{"compound": "Zn2Cd3SeS4", "space_group": "Cm", "method": "PET-MAD-S 1.6 (machine-learned potential)", "bulk modulus [GPa]": 62}
{"compound": "CdSn3Te4", "space_group": "P4/mmm, #123", "method": "PET-OMat-S (machine-learned potential)", "bulk modulus [GPa]": 40}
{"compound": "TaMoN2", "space_group": "Cmc2_1, #36", "method": "PET-OMAD-S (machine-learned potential)", "bulk modulus [GPa]": 333}
{"compound": "In3Ga4P7", "space_group": "R3m, #160", "method": "DFT-PBEsol", "bulk modulus [GPa]": 75}
{"compound": "In2GaAlSb4", "space_group": "I-4, #82", "method": "PET-OMat-S+D3(BJ) (machine-learned potential)", "bulk modulus [GPa]": 46}
{"compound": "Be5Ti", "space_group": "P6/mmm", "method": "DFT-PBEsol", "bulk modulus [GPa]": 130}
{"compound": "MoVS2Se2", "space_group": "P3m1, #156", "method": "BEEF-vdW", "bulk modulus [GPa]": 31}
{"compound": "GeTe3", "space_group": "P4/mmm, #123", "method": "DFT-PBEsol", "bulk modulus [GPa]": 56}
{"compound": "Al5P3AsSb", "space_group": "R3m, #160", "method": "DFT-PBEsol", "bulk modulus [GPa]": 75}
{"compound": "SrHfCoAs2", "space_group": "I-4m2, #119", "method": "PET-OMat-S (machine-learned potential)", "bulk modulus [GPa]": 64}
{"compound": "W3V", "space_group": "Cmmm, #65", "method": "SevenNet-l3i5 (machine-learned potential)", "bulk modulus [GPa]": 313}
{"compound": "YPt6Sb", "space_group": "P4/mmm, #123", "method": "DFT-PBEsol", "bulk modulus [GPa]": 207}
{"compound": "HfMnCoGe", "space_group": "F-43m, #216", "method": "PET-OMat-S (machine-learned potential)", "bulk modulus [GPa]": 199}
{"compound": "LiAgGa2Se4", "space_group": "I-42m", "method": "PET-OMAD-S+D3(BJ) (machine-learned potential)", "bulk modulus [GPa]": 52}
{"compound": "TaCrSiC3", "space_group": "P3m1, #156", "method": "DFT-HSE06", "bulk modulus [GPa]": 190}
{"compound": "Sr2PbSnO6", "space_group": "P2_1/c, #14", "method": "MACE-MPA-0 (machine-learned potential)", "bulk modulus [GPa]": 124}
{"compound": "ZrPdSn", "space_group": "P63/mmc", "method": "PET-OMAD-S (machine-learned potential)", "bulk modulus [GPa]": 125}
{"compound": "PdPtGe2S4Se2", "space_group": "Cm, #8", "method": "rVV10", "bulk modulus [GPa]": 31}
{"compound": "Hf2Ta3NbC4", "space_group": "C2, #5", "method": "PET-OMAD-S (machine-learned potential)", "bulk modulus [GPa]": 214}
{"compound": "Sr2Ag6Al3Ga", "space_group": "P-6m2", "method": "DFT-HSE06", "bulk modulus [GPa]": 65}
{"compound": "Zr2CO", "space_group": "R-3m, #166", "method": "DFT-HSE06", "bulk modulus [GPa]": 213}
{"compound": "TaB2", "space_group": "I41/amd", "method": "MACE-MPA-0 (machine-learned potential)", "bulk modulus [GPa]": 328, "observed": "TaB2 (AlB2-type hexagonal, P6/mmm): bulk modulus 336.3 GPa (powder, equation of state from high-pressure X-ray diffraction)"}
{"compound": "GaAl2P2As", "space_group": "I-4m2, #119", "method": "DFT-PBEsol", "bulk modulus [GPa]": 81}
{"compound": "Cd2GeTe4", "space_group": "I-4", "method": "PET-MAD-S 1.6 (machine-learned potential)", "bulk modulus [GPa]": 28}